{"formula": "β-krypton difluoride", "sg": "P4_2/mnm, No. 136", "case": "at 2 GPa", "xc": "rVV10", "remark": "without LO-TO splitting", "top zone-centre optical mode [cm-1]": 503}
{"formula": "Zr4P", "sg": "Pm-3m, No. 221", "xc": "DFT-PBEsol", "remark": "without LO-TO splitting", "top zone-centre optical mode [cm-1]": 511}
{"formula": "C3H6Cl6Si3", "sg": "P-1", "xc": "PET-OMat-S+D3(BJ) (machine-learned potential)", "remark": "without LO-TO splitting", "top zone-centre optical mode [cm-1]": 3041}
{"formula": "AgCd", "sg": "Pm-3m, No. 221", "xc": "DFT-PBEsol", "remark": "without LO-TO splitting", "top zone-centre optical mode [cm-1]": 138}
{"formula": "Mn2FePtNi2", "sg": "P4mm, No. 99", "xc": "MACE-MPA-0 (machine-learned potential)", "remark": "without LO-TO splitting", "top zone-centre optical mode [cm-1]": 248}
{"formula": "SbO2IF8", "sg": "P2_1/c, No. 14", "case": "at 6 GPa", "xc": "PET-MAD-S 1.6+D3(BJ) (machine-learned potential)", "remark": "without LO-TO splitting", "top zone-centre optical mode [cm-1]": 861}
{"formula": "Cd3HgS2Te2", "sg": "R3m, No. 160", "xc": "MACE-MPA-0 (machine-learned potential)", "remark": "without LO-TO splitting", "top zone-centre optical mode [cm-1]": 247}
{"formula": "HfTiRuCo", "sg": "P4mm", "xc": "PET-OMat-S (machine-learned potential)", "remark": "without LO-TO splitting", "top zone-centre optical mode [cm-1]": 289}
{"formula": "BiPTe3", "sg": "R3m, No. 160", "xc": "rVV10", "remark": "without LO-TO splitting", "top zone-centre optical mode [cm-1]": 217}
{"formula": "Co3AlCu3", "sg": "Imm2, No. 44", "xc": "EAM (force field)", "remark": "without LO-TO splitting", "top zone-centre optical mode [cm-1]": 287}
{"formula": "PuIr3B2", "sg": "P6/mmm, No. 191", "case": "+2.4% biaxial strain in the (0001) plane", "xc": "MACE-MPA-0 (machine-learned potential)", "remark": "without LO-TO splitting", "top zone-centre optical mode [cm-1]": 616}
{"formula": "C4Te6", "sg": "P2_1/c, No. 14", "case": "at 4 GPa", "xc": "PET-OMAD-S+D3(BJ) (machine-learned potential)", "remark": "without LO-TO splitting", "top zone-centre optical mode [cm-1]": 1482}
{"formula": "CuMn2NbO6", "sg": "R3, No. 146", "xc": "CHGNet 0.3.0 (machine-learned potential)", "remark": "without LO-TO splitting", "top zone-centre optical mode [cm-1]": 612}
{"formula": "Nb15V", "sg": "Cmmm, No. 65", "xc": "MACE-MPA-0 (machine-learned potential)", "remark": "without LO-TO splitting", "top zone-centre optical mode [cm-1]": 220}
{"formula": "UCd2O5", "sg": "C2/c, No. 15", "xc": "DFT-r2SCAN", "remark": "without LO-TO splitting", "top zone-centre optical mode [cm-1]": 719}
{"formula": "lithium azide", "sg": "R-3m, No. 166", "case": "+2.25% shear strain between [0001] and [1-100]", "measured": "unstrained LiN3 (C2/m): highest zone-centre phonon = 2092 cm⁻¹ (infrared-active asymmetric azide stretch)", "xc": "DFT-PBEsol", "remark": "without LO-TO splitting", "top zone-centre optical mode [cm-1]": 2276}
{"formula": "CsKMgPb", "sg": "Amm2", "xc": "PET-OMAD-S (machine-learned potential)", "remark": "without LO-TO splitting", "top zone-centre optical mode [cm-1]": 279}
{"formula": "BaPd3Ge", "sg": "Imma", "xc": "PET-OMat-S (machine-learned potential)", "remark": "without LO-TO splitting", "top zone-centre optical mode [cm-1]": 260}
{"formula": "CClN", "sg": "R3m, No. 160", "measured": "CClN (Pmmn): highest zone-centre phonon = 2210 cm⁻¹ (polycrystal, 78 K, Raman)", "xc": "PET-MAD-S 1.6+D3(BJ) (machine-learned potential)", "remark": "without LO-TO splitting", "top zone-centre optical mode [cm-1]": 2203}
{"formula": "Ca2Ni4AgBi3", "sg": "P-4m2, No. 115", "xc": "PET-OMat-S (machine-learned potential)", "remark": "without LO-TO splitting", "top zone-centre optical mode [cm-1]": 205}
{"formula": "La2NOCl", "sg": "P3m1", "xc": "DFT-PBEsol", "remark": "without LO-TO splitting", "top zone-centre optical mode [cm-1]": 507}
{"formula": "Mg3NbN3", "sg": "Cmcm", "xc": "DFT-r2SCAN", "remark": "without LO-TO splitting", "top zone-centre optical mode [cm-1]": 834}
{"formula": "La2Ni4GaAl3", "sg": "P-4m2, No. 115", "xc": "PET-OMat-S (machine-learned potential)", "remark": "without LO-TO splitting", "top zone-centre optical mode [cm-1]": 314}
{"formula": "CoPt2Cu", "sg": "P4/mmm, No. 123", "xc": "PET-OMat-S (machine-learned potential)", "remark": "without LO-TO splitting", "top zone-centre optical mode [cm-1]": 232}
{"formula": "MnPt6In", "sg": "P4/mmm, No. 123", "xc": "PET-OMat-S (machine-learned potential)", "remark": "without LO-TO splitting", "top zone-centre optical mode [cm-1]": 200}
{"formula": "TiV5", "sg": "Cmmm", "xc": "DFT-r2SCAN", "remark": "without LO-TO splitting", "top zone-centre optical mode [cm-1]": 271}
{"formula": "MnPtAu2", "sg": "P4/mmm, No. 123", "xc": "DFT-PBEsol", "remark": "not the ground state; without LO-TO splitting", "top zone-centre optical mode [cm-1]": 191}
{"formula": "Hg2BeSTe2", "sg": "I-4m2, No. 119", "xc": "DFT-r2SCAN", "remark": "without LO-TO splitting", "top zone-centre optical mode [cm-1]": 445}
{"formula": "CoNiAl2", "sg": "I4/mmm", "xc": "PET-OMat-S (machine-learned potential)", "remark": "without LO-TO splitting", "top zone-centre optical mode [cm-1]": 361}
{"formula": "MnIr2Zn", "sg": "P4/mmm, No. 123", "xc": "MACE-MPA-0 (machine-learned potential)", "remark": "not the ground state; without LO-TO splitting", "top zone-centre optical mode [cm-1]": 257}
{"formula": "CuCoSnSe4", "sg": "Imma", "xc": "PET-OMat-S (machine-learned potential)", "remark": "without LO-TO splitting", "top zone-centre optical mode [cm-1]": 260}
{"formula": "HfPtSi", "sg": "P-62m, No. 189", "xc": "DFT-PBEsol", "remark": "without LO-TO splitting", "top zone-centre optical mode [cm-1]": 382}